Calculated properties

compound	space group	case	functional	bulk elastic modulus [GPa]	lab value
rock-salt TiN	Fm-3m	-	GGA-PBEsol	301	bulk modulus = 277 GPa
diamond cubic silicon	Fd-3m, cubic	-	PET-OMat-S (machine-learned potential)	86	bulk modulus = 97.7 GPa (diamond, 0 K)
lead monoxide	Fm-3m, cubic	-	PBE+U	84	PbO (massicot, Pbcm): bulk modulus = 22.7 GPa (single crystal, isothermal, single-crystal XRD compression)
niobium phosphide	I41md, tetragonal	-	LDA	210	bulk modulus = 207 GPa (synchrotron XRD in a diamond anvil cell)
calcium orthogermanate	Pbam, orthorhombic	-	GGA-PBE	126	-
LiBiO3	R-3c	-	MACE-MPA-0 (machine-learned potential)	105	-
NbFeP	F-43m	-	GGA-PBEsol	230	-
rock-salt TiC	Fm-3m	-	AM05	272	bulk modulus = 242 GPa (NaCl structure, from elastic constants)
Cr3Si	Pm-3n	-	r²SCAN	268	-
boron arsenide	P63mc, hexagonal	at the lattice parameters of BP	GFN1-xTB (tight binding)	240	unstrained BAs (cubic, F-43m): bulk modulus = 142 GPa (single crystal)
titanium orthosilicate	Cmmm, orthorhombic	-	r²SCAN	269	-
ZrHfAl4C5	R3m, rhombohedral	-	PET-OMAD-S (machine-learned potential)	186	-
Co2GdGeSi	I4mm, tetragonal	-	MACE-MPA-0 (machine-learned potential)	129	-
NbIr3	Pm-3m	-	GGA-PBE	317	-
double perovskite Ba2ScNbO6	Fm-3m	-	SevenNet-0+D3(BJ) (machine-learned potential)	146	-
ordered Sn0.875Si0.125	P-43m, cubic	-	GFN1-xTB (tight binding)	61	-
Ni7Au	Fm-3m	-	MACE-MPA-0 (machine-learned potential)	191	-
RuTi	Pm-3m, cubic	at the lattice parameters of ZrRu	r²SCAN	94	-
Lu5Sn3	P63/mcm	-	PET-OMat-S (machine-learned potential)	70	-
AgCd	P-6m2	-	CHGNet 0.3.0 (machine-learned potential)	57	-
ordered Si0.5Ge0.5	P-3m1, trigonal	-	GGA-PBE	74	-
ordered Ta0.5Nb0.5C	Pmma, orthorhombic	at the lattice parameters of TaNbN2	SevenNet-l3i5 (machine-learned potential)	349	-
Pt2CoIrSi8	R3m	-	PET-OMat-S (machine-learned potential)	153	-
Hg2CdS3	Imm2, orthorhombic	-	GGA-PBEsol	61	-